DFT results

crystal & symmetry & case & functional & remark & result & experiment \\
\hline
GdCo$_{3}$B$_{2}$ & P6/mmm & +1.5% uniaxial strain along [0001] & SevenNet-l3i5 (machine-learned potential) & - & E$_{strain}$ 0.884 meV per atom; σ (uniaxial, tension positive) 1.748 GPa & - \\
ordered Ta$_{0.5}$Nb$_{0.5}$As$_{0.5}$P$_{0.5}$ & Imm2 & - & r2SCAN & - & electronic DOS in a window of about ±0.2 eV centered on the Fermi energy 0.153 states/eV per atom & - \\
Sn$_{2}$Sb$_{2}$O$_{7}$ & P2$_{1}$/c & - & mBJ & - & hole effective mass (harmonic mean over directions) 3.028 m0 & - \\
niobium diselenide (NbSe$_{2}$) & - & isolated sheet & r2SCAN & - & electronic DOS in a window of about ±0.2 eV centered on the Fermi energy 0.896 states/eV per atom & - \\
SnCdTe2 & - & sheet, on the lattice of SnGeTe2 & PBEsol & - & electronic DOS in a window of about ±0.2 eV centered on the Fermi energy 0.372 states/eV per atom & - \\
rutile titanium dioxide & - & +3% uniaxial strain along [001] & GW (G0W0 from LDA) & - & calculated energy gap 3.10 eV & unstrained TiO2 (rutile, P42/mnm): band gap = 3.03 eV \\
ordered GaP$_{0.5}$As$_{0.5}$ & P3m1 & +3% biaxial strain in the (0001) plane & PBEsol & - & volume 22.4 Å3/atom & - \\
Cu2Zn3O5 & R3m & - & MACE-MPA-0 (machine-learned potential) & without LO-TO splitting & highest phonon wavenumber at q = 0 (without LO–TO splitting) 502 1/cm & - \\
ScTaO4 & P21 & +1% uniaxial strain along [100] & PBE0 & - & calculated minimum direct band gap 5.432 eV & - \\
Ru$_{11}$Rh & Amm2 & +2.4% biaxial strain in the (010) plane & GFN1-xTB (tight binding) & - & volume 14.6 Å3/atom & - \\
hexagonal diamond silicon & - & - & rSCAN & - & wavenumber of the lowest-lying optical phonon at the Brillouin zone centre (negative if imaginary) 111.0 1/cm & - \\
AgCd$_{2}$AlS$_{4}$ & Pmn2$_{1}$ & +3% biaxial strain in the (001) plane, other dimensions held & PBEsol & - & E$_{strain}$ 16.52 meV per atom; mean in-plane normal stress in the tension-positive convention 3.843 GPa & - \\
FeCoNi6 & R-3m & - & MEAM (force field) & - & wavenumber of the lowest-lying optical phonon at the Brillouin zone centre (negative if imaginary) 97.50 1/cm & - \\
GeZrO3 & I4/m & at 0.5 GPa & PBE & - & volume 16.6 Å3/atom & - \\
ZnReS4 & P2/m & at 9 GPa & PBEsol & - & volume 15.5 Å3/atom & - \\
cubic strontium hafnate & - & - & PET-OMAD-S+D3(BJ) (machine-learned potential) & without LO-TO splitting & highest phonon wavenumber at q = 0 (without LO–TO splitting) 601 1/cm & - \\